DFT results

* Cd<sub>2</sub>Al<sub>2</sub>S<sub>2</sub>Se<sub>3</sub> [P-3m1, trigonal]: LDA (remark: without LO-TO splitting) ω<sub>max</sub>(Γ) 558 cm-1
* RbI [P6<sub>3</sub>/mmc, hexagonal]: HSE06 average volume per atom 51.7 A^3/atom [observed: RbI (Fm-3m): volume = 49.21 Å³/atom (diffraction)]
* NiCo<sub>5</sub> [P2/m, monoclinic], at the lattice parameters of NiCu<sub>5</sub>: PBEsol (remark: without LO-TO splitting) ω<sub>max</sub>(Γ) 244 cm-1
* In<sub>2</sub>NAs [P3m1, trigonal]: PBEsol average volume per atom 21.2 A^3/atom
* LiAg<sub>2</sub>Ga<sub>3</sub>O<sub>6</sub> [C2/m, monoclinic]: PBEsol electron effective mass m* 0.41 m0
* V4FeW3 [Im-3m], +3.6% shear strain between [110] and [001]: PET-OMAD-S (machine-learned potential) lowest optical-branch frequency at the BZ center (negative for an imaginary mode) 136.2 cm-1
* SrCa3N4H2 [P1]: BEEF-vdW enthalpy of formation -0.59 eV/atom
* Pd<sub>2</sub>GaSi [P4/mmm, tetragonal]: PBEsol enthalpy of formation -0.50 eV/atom
* ordered Na<sub>0.5</sub>Li<sub>0.5</sub>RbS [C2, monoclinic]: PBEsol enthalpy of formation -0.97 eV/atom
* MgSn<sub>2</sub>O<sub>5</sub> [Cmcm, orthorhombic]: r2SCAN calculated bandgap 2.63 eV
* HfNi<sub>4</sub>Cu [F-43m, cubic], at the lattice parameters of TaNi<sub>4</sub>Cu: optB86b-vdW average DOS within approximately ±0.2 eV of the Fermi level 0.608 states/eV per atom
* Ag<sub>2</sub>InBO<sub>4</sub> [I-4, tetragonal]: WC enthalpy of formation -1.20 eV/atom